crystal; space group; measured; theory; result
Co1 Ge1 Ti1; P63/mmc; -; LDA; lowest optical phonon at the zone centre (negative if imaginary) 70.98 cm⁻¹
O2 W1; Fm-3m; O2 W1 (P21/c): volume = 11.09 Å³/atom (diffraction); r2SCAN; volume 9.8 Å³/atom
C1 N2 Nb6; P-31m; -; HSE06; formation energy -0.93 eV/atom
Cd1 Cu2 Ge1 Se1 Te3; Cm; -; r2SCAN; "shortest distance from Te to its first shell of neighbours 2.564 Å; longest distance from Te to its first shell of neighbours 2.849 Å"